DyPtIn (P-62m): calculated and measured properties

Volume. Calculations give 21.49 Å³/atom with DFT-r2SCAN and 21.98 Å³/atom with DFT-PBE. Experiment gives 21.29 Å³/atom (diffraction).